Computed values

| Formula | Space group | System | measured | Method | Remark | Result |
|---|---|---|---|---|---|---|
| B4N3P | Imm2 | - | - | MACE-MPA-0 (machine-learned potential) | doubtful: it includes the strain energy of another functional's geometry | energy of formation -0.57 eV/atom |
| Ag2AlBZrO6 | R3m | fixed K2AlBZrO6 cell | - | DFT-PBE | - | lowest optical phonon at the zone centre (negative if imaginary) -209.7 cm⁻¹ |
| WAs2 (tungsten arsenide) | C2/m | - | - | DFT-PBE | - | shortest distance from As to its first shell of neighbours 2.471 Å; longest distance from As to its first shell of neighbours 2.987 Å |
| YCl (yttrium chloride) | F-43m | - | - | r²SCAN+rVV10 | - | mean Fermi velocity 2.043 10⁵ m/s; energy relative to the R-3m structure 535.2 meV/atom |
| tetragonal perovskite TiBaO3 | - | - | formation enthalpy -1659.8 kJ/mol (298 K) | DFT-PBE | - | energy of formation -3.10 eV/atom |
| Ge3SSeTe | P3m1 | biaxially strained by -1.5% in the (11-20) plane | - | DFT-PBE | - | lattice constant a 3.972 Å; lattice constant c 10.26 Å; density 5.347 g/cm³; mean distance to the nearest neighbour 2.672 Å; shortest distance from Se to its first shell of neighbours 2.661 Å; strain normal to the (11-20) plane 0.713 % |
| CuGaTe2 (copper gallium telluride) | I41/amd | - | CuGaTe2 (I-42d): bulk modulus 51.5 GPa (from speeds of sound) | PET-MAD-S 1.6 (machine-learned potential) | - | bulk modulus 61 GPa |
| Fe-Co-Ni compound Fe4CoNi | Pm | +4.5% shear, axes [100] and [010] | - | PET-OMat-S (machine-learned potential) | - | energy relative to the unstrained cell 4.641 meV/atom; shear stress 2.869 GPa |
| Ti-Ni-Au-Zn compound TiNi2AuZn2 | P4mm | - | - | WC | - | density of states within about 0.2 eV of the Fermi level 0.756 states/eV per atom |
| pyrochlore Sb2Pb2O7 | - | - | - | AM05 | doubtful: it includes the strain energy of another functional's geometry | energy of formation -1.23 eV/atom |
| Lu2ScAlO6 (lutetium scandium aluminum oxide) | R-3 | - | - | SevenNet-l3i5 (machine-learned potential) | - | bulk modulus 140 GPa |
| Rb2AgSbCl6 | Fm-3m | +1.2% biaxial strain in the (111) plane | - | DFT-PBEsol | - | mean electron mass 0.35 m_e |
| GaIn3Se3S | P3m1 | biaxially strained by -1% in the (0001) plane | - | r²SCAN+D3(BJ) | - | volume 27.2 Å³/atom |
| K4ZnSb2 (potassium zinc antimonide) | C2221 | - | - | WC | - | energy of formation -0.44 eV/atom |
| ZrRu2Nb2N5 (zirconium ruthenium niobium nitride) | Imm2 | - | - | r²SCAN+SOC | - | density of states within about 0.2 eV of the Fermi level 0.466 states/eV per atom |
| ZrSi2O6 | C222 | - | - | RPBE | - | theoretical band gap 5.25 eV |
| gamma-Si3N4 | Fd-3m | - | band gap 5.05 eV (γ, spinel) | PBE+D3(BJ) | - | theoretical band gap 3.42 eV |
| Sn2SiGe3N8 | Cm | - | - | PET-OMAD-S (machine-learned potential) | - | lowest optical phonon at the zone centre (negative if imaginary) 128.3 cm⁻¹ |
| B1 CdO | - | - | - | DFT-PBEsol | - | highest zone-centre vibration of the computed cell 432.1 cm⁻¹ |
| Ni2In-type InCu2 | - | - | a = 4.29 Å (NiAs type, room-temperature phase) | DFT (r2SCAN) | - | density 8.976 g/cm³; mean distance to the nearest neighbour 2.583 Å; lattice constant a 4.416 Å; lattice constant c 5.299 Å; mean distance from the Cu site to its first shell of neighbours 2.799 Å |
| GeSn3O4 | Cm | - | - | rev-vdW-DF2 | - | volume 17.1 Å³/atom |
| PrFe3In2 | P6/mmm | - | - | DFT-PBE | - | volume 18.8 Å³/atom |
| HfNiGe (hafnium nickel germanide) | F-43m | - | - | DFT (r2SCAN) | - | bulk modulus 159 GPa |
| GeSi2O6 | C2 | uniaxial strain ∥ [001]: +1% | - | rigid-ion Morse (force field) | - | energy relative to the unstrained cell 0.325 meV/atom; uniaxial stress, positive in tension 0.758 GPa |
| Co2NiGe6 | P-3m1 | - | - | DFT-PBEsol | - | density of states within about 0.2 eV of the Fermi level 0.289 states/eV per atom |
| HfZr2N3 (hafnium zirconium nitride) | C2/m | uniaxial strain ∥ [001]: -3% | - | SevenNet-0 (machine-learned potential) | - | energy relative to the unstrained cell 8.128 meV/atom; uniaxial stress, positive in tension -7.161 GPa |
| W3MoSi8 (tungsten molybdenum silicide) | P2/m | - | - | DFT-PBEsol | without LO-TO splitting | top optical phonon 446 cm-1 |
| SnWSe4 (tin tungsten selenide) | P2/m | at 2 GPa | - | rev-vdW-DF2 | - | lattice constant a 5.626 Å; lattice constant b 3.544 Å; lattice constant c 6.890 Å; density 7.490 g/cm³; mean distance to the nearest neighbour 2.569 Å; shortest distance from Sn to its first shell of neighbours 2.779 Å |
| FePdAs2Se2 | P21 | at 2.5 GPa | - | DFT-PBEsol | - | volume 16.4 Å³/atom |
| VTe2 (vanadium telluride) | - | freestanding sheet | - | DFT (LDA) | - | net moment 0.24 μB/atom |
| rock-salt InN | - | - | bulk modulus 170 GPa | GFN1-xTB (tight binding) | - | bulk modulus 124 GPa |
| pyrite-type RuS2 | Pa-3 | uniaxial strain ∥ [111]: -3% | unstrained RuS2 (Pa-3): band gap 1.22 eV (single crystal, optical absorption) | HSE06@PBE | - | theoretical band gap 1.52 eV |